In experiments on BN (zincblende, F-43m) at ambient pressure, the band gap is 6.4 eV (300 K, indirect). With r2SCAN+D3(BJ), we obtain for BN (F-43m, no. 216) (under 8 GPa pressure) a computed band gap of 5.04 eV.
Calculations on KCuTe (P4/nmm) with DFT (PBEsol) yield a computed band gap of 0.71 eV.
With DFT (LDA), we obtain for Li2CuSb (P63/mmc) a computed band gap of 0.00 eV.
With DFT (PBEsol), we obtain for BeCdSSe (P3m1, no. 156) ((0001) in-plane biaxial strain of -3.6%, no out-of-plane cell relaxation) a computed band gap of 0.73 eV.
As measured, unstrained Sb (amorphous) has a band gap of 0.1 eV. With DFT (r2SCAN), we obtain for rhombohedral Sb ((10-10) biaxial strain, ε = -1%) a computed band gap of 0.00 eV.
With AM05+SOC, we obtain for WTiN (Pmn21, no. 31) a computed band gap of 0.00 eV.
In experiments on unstrained Cu2O (Pn-3m), the band gap is 2.1 eV (298 K). With WC, we obtain for Cu2O (Pn-3m) (-1.5% biaxial strain in the (001) plane) a computed band gap of 0.51 eV.
Calculations on AlBP2 (P-4m2) (-2.25% biaxial strain in the (110) plane, other dimensions held) with DFT (PBE) yield a computed band gap of 0.53 eV.
In the lab, ZnO (wurtzite, P63mc) shows a band gap of 3.37 eV (bulk). With PBE0@PBE, we obtain for rock-salt ZnO (Fm-3m) a computed band gap of 3.46 eV.
Calculations on Ba2CuO2Cl (R-3m, no. 166) (under uniaxial strain of +1.5% in the [0001] direction) with GLLB-SC yield a computed band gap of 5.05 eV.
As measured, CuBr (F-43m) has a band gap of 3.07 eV (1.6 K). Calculations on γ-CuBr (F-43m) with B3LYP yield a computed band gap of 1.88 eV.
With DFT (LDA), we obtain for TiMo (Pm-3m, no. 221) a computed band gap of 0.00 eV.
Measurements on unstrained NaCl (Fm-3m) find a band gap of 8.97 eV. With GW (G0W0@PBE), we obtain for rock-salt NaCl (Fm-3m) (-0.75% biaxial strain in the (001) plane) a computed band gap of 8.13 eV.
With DFT (LDA), we obtain for TiAg (P-3m1, no. 164) a computed band gap of 0.00 eV.
Measurements on unstrained CdTe (zinc blende, F-43m) find a band gap of 1.5 eV. With GW (G0W0@PBE), we obtain for zinc-blende CdTe (F-43m) (+1.2% biaxial strain in the (001) plane) a computed band gap of 1.33 eV.
Experiment gives KCl (Fm-3m) a band gap of 8.48 eV (NaCl structure). With GW (G0W0@PBE), we obtain for sylvite (KCl) a computed band gap of 8.18 eV.
Calculations on antifluorite Be2C with DFT (PBEsol) yield a computed band gap of 1.08 eV.
With PBE0@PBE, we obtain for K4CdSb2 (R-3m) (on the lattice of K4CdAs2) a computed band gap of 2.29 eV.
Calculations on gamma-CuTi-type ZrAg (under 9 GPa pressure) with RPBE yield a computed band gap of 0.00 eV.
Calculations on MoW2 (I4/mmm, no. 139) (in the NbW2 lattice) with WC yield a computed band gap of 0.00 eV.
In the lab, CsCl (Pm-3m) shows a band gap of 8.3 eV (CsCl type, mostly low-temperature values). Calculations on α-CsCl (Pm-3m, no. 221) with HSE06@PBE yield a computed band gap of 6.64 eV.
With DFT (PBE), we obtain for ordered Sc0.5Al0.5N (P-4m2, no. 115) a computed band gap of 2.16 eV.
Experimentally, unstrained AlP (F-43m) has a band gap of 2.45 eV (300 K). Calculations on zinc-blende AlP (+2% strain along [001], no Poisson relaxation) with DFT (PBE) yield a computed band gap of 1.60 eV.
With WC, we obtain for L12 MgAg3 ((001) biaxial strain, ε = -2.4%) a computed band gap of 0.00 eV.
With DFT (PBE), we obtain for Cd2HgSeTe2 (I-4m2, no. 119) a computed band gap of 0.00 eV.
Experiment gives Si0.5Ge0.5 (alloy, amorphous) an optical gap of 1.43 eV (film, hydrogenated a-Si,Ge:H, about 50 at.% Ge, magnetron sputtered, Tauc plot). Calculations on wurtzite SiGe (P63mc) with hybrid DFT (HSE06) yield a computed band gap of 1.02 eV.
Experimentally, CuCl (F-43m) has a band gap of 3.4 eV. Calculations on wurtzite CuCl with DFT (PBE) yield a computed band gap of 0.54 eV.
Calculations on Ge-I with DFT (r2SCAN) yield a computed band gap of 0.37 eV.
When AuZn (Pm-3m) is measured, the band gap is 0 eV (CsCl type, a metal, no gap). With rev-vdW-DF2, we obtain for B2 AuZn (Pm-3m, no. 221) a computed band gap of 0.00 eV.
When unstrained Al4C3 (R-3m) is measured, the band gap is 3.0 eV (approximate value). With PBE+D3(BJ), we obtain for rhombohedral Al4C3 (R-3m, no. 166) ((0001) biaxial strain, ε = +1%) a computed band gap of 1.41 eV.
In experiments on unstrained SiC (2H, P63mc), the band gap is 3.33 eV (indirect). Calculations on 2H-SiC (P63mc) (+0.5% biaxial strain in the (10-10) plane) with GW (G0W0@PBE) yield a computed band gap of 3.09 eV.
Calculations on Ca2MgWO6 (Fm-3m) with WC yield a computed band gap of 2.84 eV.